| Formula | Space group | Case | Functional | Result | lab value |
|---|---|---|---|---|---|
| VZr2N3 | I4/mmm | - | DFT-PBE | average volume per atom 11 Å3/atom | - |
| Ti2InN MAX phase | - | - | PBE+SOC | average DOS within approximately ±0.2 eV of the Fermi level 0.557 states/eV per atom | - |
| NaPt3Al | P6/mmm | +1% uniaxial strain along [0001] | DFT-PBE | ΔE vs. the undeformed cell 0.793 meV/atom; uniaxial stress σ (positive in tension) 1.528 GPa | - |
| 1T-HfSe2 | P-3m1 | +1% biaxial strain in the (0001) plane, other dimensions held | vdW-DF2 | calculated smallest direct gap 1.341 eV | unstrained HfSe2 (1T, P-3m1): smallest direct gap 2.02 eV (reflectivity) |